DFT results

Compound  Space group  System  Theory  Result  measured
TiHfCAs  No. 123  -  PBEsol  DOS within ~0.2 eV of E_F 0.413 states/eV per atom; mean Fermi speed 5.446 10⁵ m/s; Voigt–Reuss–Hill shear modulus 104.8 GPa; isotropic Young's modulus in the Voigt–Reuss–Hill (VRH) scheme 259.4 GPa; elastic tensor component C11 281.7 GPa; elastic tensor component C12 134.9 GPa  -
defect chalcopyrite HgAl2Se4  -  -  PET-MAD-S 1.6 (machine-learned potential)  average κ_L at 300 K 2.080 W m⁻¹ K⁻¹; lattice contribution to the thermal conductivity normal to the c axis at 300 K 2.121 W m⁻¹ K⁻¹; lattice contribution to the c-axis thermal conductivity at 300 K 1.997 W m⁻¹ K⁻¹; κ_l,avg (300 K, no isotope scattering) 2.096 W m⁻¹ K⁻¹  -
ordered Hf0.5Zr0.5N  No. 187  -  PBEsol  DOS within ~0.2 eV of E_F 0.261 states/eV per atom; mean Fermi speed 4.921 10⁵ m/s; Voigt–Reuss–Hill shear modulus 163.7 GPa; isotropic Young's modulus in the Voigt–Reuss–Hill (VRH) scheme 408.9 GPa; elastic tensor component C11 524.5 GPa; elastic tensor component C12 151.4 GPa  -
CaGaGeH  No. 156  -  PBEsol  Voigt–Reuss–Hill shear modulus 43.00 GPa; isotropic Young's modulus in the Voigt–Reuss–Hill (VRH) scheme 102.7 GPa; elastic tensor component C11 150.2 GPa; elastic tensor component C12 41.49 GPa; elastic tensor component C13 22.41 GPa; elastic tensor component C33 70.49 GPa  -
Ti2MoCN2  No. 156  -  PBE  DOS within ~0.2 eV of E_F 0.464 states/eV per atom  -
InN  No. 216  -  PBEsol  polycrystalline Poisson's ratio ν (Hill average) 0.327; polycrystalline P-wave velocity 5.458 km s⁻¹; transverse sound velocity v_t of the polycrystalline aggregate 2.767 km s⁻¹; Θ_D (elastic) 370.2 K  InN (P63mc): Debye temperature 660 K (298 K)
ordered Si0.5Ge0.5  No. 187  +2.4% equibiaxial strain in (0001)  Tersoff (force field)  cell volume per atom 22.1 Å³/atom  -
ZB GaAs  -  -  LDA  cell volume per atom 22.3 Å³/atom  volume 22.59 Å³/atom (diffraction)
MgCNi3  Pm-3m  +1% biaxial strain in the (001) plane  LDA  DOS within ~0.2 eV of E_F 0.873 states/eV per atom  -
YRh3C  No. 221  -  PBEsol  ΔH_f -0.53 eV atom⁻¹  -
NaI  Fm-3m  at 1.5 GPa  PET-OMAD-S (machine-learned potential)  Voigt–Reuss–Hill shear modulus 10.99 GPa; isotropic Young's modulus in the Voigt–Reuss–Hill (VRH) scheme 28.48 GPa; elastic tensor component C11 51.04 GPa; elastic tensor component C12 9.31 GPa; elastic tensor component C44 6.94 GPa; polycrystalline Poisson's ratio ν (Hill average) 0.296  NaI (Fm-3m) at ambient pressure: shear modulus 8.4 GPa, Young's modulus 22 GPa, C12 9.12 GPa (single crystal, 300 K), Poisson's ratio 0.28; NaI (NaCl type, Fm-3m) at ambient pressure: C11 30.35 GPa (single crystal, 298 K); NaI (rocksalt, Fm-3m) at ambient pressure: C44 7.36 GPa
3C-SiC  F-43m  +3% biaxial strain in the (110) plane  PBEsol  computed band-gap energy 1.01 eV  unstrained SiC (β (cubic, 3C), F-43m): band gap 2.3 eV
Li2O  Fm-3m  +1.5% shear strain between [001] and [110]  PBEsol  energy relative to the unstrained structure 0.329 meV/atom; tangential stress 0.880 GPa  -
YGaN2  No. 156  lattice fixed to that of YAlN2  PBE  computed minimum direct band gap 1.442 eV  -
YAg  No. 221  -  LDA  cell volume per atom 22.2 Å³/atom  volume 23.70 Å³/atom (diffraction)
rock-salt TiN  Fm-3m  +0.8% uniaxial strain along [111]  optB88-vdW  DOS within ~0.2 eV of E_F 0.436 states/eV per atom; mean Fermi speed 6.800 10⁵ m/s; direction-averaged Drude plasma frequency 7.528 eV; bare in-plane plasma frequency ω_p,ab 7.571 eV; ω_p ∥ c 7.441 eV; mean ρ_0 × λ over crystal directions 6.103 10⁻¹⁶ Ω m²  unstrained TiN (Fm-3m): plasma energy 7 eV